With HSE06, we obtain for CrIn$_{2}$PbF$_{8}$ (#2) a calculated smallest direct band-gap energy E$_{g}$,dir of 3.31 eV and a calculated SOC-corrected band gap of 3.11 eV.
Calculations on MgBa$_{2}$Sb$_{2}$ (#72) with HSE06 yield a calculated smallest direct band-gap energy E$_{g}$,dir of 1.17 eV, a calculated SOC-corrected band gap of 1.05 eV and a calculated minimum direct band gap with spin-orbit coupling of 1.15 eV.
With GW (G0W0@r2SCAN), we obtain for PbSb2O6-type SrSb2O6 (P-31m) a calculated smallest direct band-gap energy E$_{g}$,dir of 5.94 eV, a Z$_{VBM}$ of 0.78, a Z factor at the conduction band edge of 0.84, a calculated SOC-corrected band gap of 5.68 eV and a calculated minimum direct band gap with spin-orbit coupling of 5.95 eV. Experimentally, it has a band gap of 5.0 eV (powder, optical).
With HSE06, we obtain for Hg$_{2}$TlCs$_{2}$F$_{7}$ (#139) a calculated smallest direct band-gap energy E$_{g}$,dir of 4.76 eV, a calculated SOC-corrected band gap of 3.46 eV and a calculated minimum direct band gap with spin-orbit coupling of 4.57 eV.
With HSE06, we obtain for Cs2NaRh3F12 (R-3m) a calculated smallest direct band-gap energy E$_{g}$,dir of 3.37 eV, a calculated SOC-corrected band gap of 3.19 eV and a calculated minimum direct band gap with spin-orbit coupling of 3.19 eV.
Calculations on PuPoO$_{4}$ (#141) with HSE06 yield a calculated smallest direct band-gap energy E$_{g}$,dir of 2.75 eV.
Calculations on Pb$_{2}$Hg$_{4}$O$_{19}$N$_{6}$ (#227) with HSE06 yield a calculated smallest direct band-gap energy E$_{g}$,dir of 3.50 eV, a calculated SOC-corrected band gap of 3.48 eV and a calculated minimum direct band gap with spin-orbit coupling of 3.48 eV.
With r2SCAN+U, we obtain for FeCuEuRaO$_{5}$ (#99) a calculated smallest direct band-gap energy E$_{g}$,dir of 0.69 eV and a calculated SOC-corrected band gap of 0.63 eV.
With HSE06, we obtain for PuBa$_{2}$CsO$_{6}$ (#14) a calculated smallest direct band-gap energy E$_{g}$,dir of 3.30 eV.
With GW (G0W0@r2SCAN), we obtain for Mg$_{3}$CaCs$_{4}$F$_{12}$ (#166) a calculated smallest direct band-gap energy E$_{g}$,dir of 11.58 eV, a Z$_{VBM}$ of 0.81, a Z factor at the conduction band edge of 0.89, a calculated SOC-corrected band gap of 11.59 eV and a calculated minimum direct band gap with spin-orbit coupling of 11.59 eV.
With r2SCAN+U, we obtain for Li2ScTiO4 (Imm2) a calculated smallest direct band-gap energy E$_{g}$,dir of 1.02 eV.
With HSE06, we obtain for NiCu$_{2}$Rb$_{3}$F$_{9}$ (#164) a calculated smallest direct band-gap energy E$_{g}$,dir of 3.13 eV.
Calculations on Cs4Au2O (C2/m) with HSE06 yield a calculated smallest direct band-gap energy E$_{g}$,dir of 1.86 eV, a calculated SOC-corrected band gap of 1.66 eV and a calculated minimum direct band gap with spin-orbit coupling of 1.83 eV.
With HSE06, we obtain for TlI-type AgCl (#63) a calculated smallest direct band-gap energy E$_{g}$,dir of 3.53 eV and a calculated SOC-corrected band gap of 1.84 eV. As measured, AgCl (Fm-3m) has a smallest direct gap of 5.1 eV (roughly, at an unstated temperature, from the absorption edge) and a band gap of 3.25 eV (0 K, indirect).
With HSE06, we obtain for Cr$_{2}$BeSe$_{4}$ (#227) a calculated smallest direct band-gap energy E$_{g}$,dir of 1.81 eV.
With r2SCAN+rVV10, we obtain for AgK$_{2}$Cl$_{4}$ (#123) a calculated smallest direct band-gap energy E$_{g}$,dir of 0.70 eV.
With HSE06, we obtain for Li2Ni3(P2O7)2 (P21/c) a calculated smallest direct band-gap energy E$_{g}$,dir of 5.59 eV.
With r2SCAN+U, we obtain for PtNiGd$_{2}$O$_{6}$ (#14) a calculated smallest direct band-gap energy E$_{g}$,dir of 2.32 eV and a calculated SOC-corrected band gap of 2.14 eV.
Calculations on PuCs$_{2}$Cl$_{6}$ (#164) with HSE06 yield a calculated smallest direct band-gap energy E$_{g}$,dir of 2.71 eV.
Calculations on C8H14INO2Si (P21) with HSE06 yield a calculated smallest direct band-gap energy E$_{g}$,dir of 3.38 eV, a calculated SOC-corrected band gap of 3.12 eV and a calculated minimum direct band gap with spin-orbit coupling of 3.14 eV.
With GW (G0W0@r2SCAN), we obtain for MgB$_{2}$C$_{2}$ (#58) a calculated smallest direct band-gap energy E$_{g}$,dir of 2.80 eV, a Z$_{VBM}$ of 0.78 and a Z factor at the conduction band edge of 0.79.
Calculations on Cu$_{3}$P$_{4}$S$_{3}$Br$_{3}$ (#62) with HSE06 yield a calculated smallest direct band-gap energy E$_{g}$,dir of 2.71 eV and a calculated SOC-corrected band gap of 2.70 eV.
Calculations on SrSiO$_{3}$ (#221) with HSE06 yield a calculated smallest direct band-gap energy E$_{g}$,dir of 5.42 eV and a calculated SOC-corrected band gap of 4.72 eV.
With r2SCAN, we obtain for Os$_{2}$SrF$_{11}$ (#140) a calculated smallest direct band-gap energy E$_{g}$,dir of 0.38 eV and a calculated SOC-corrected band gap of 0.25 eV.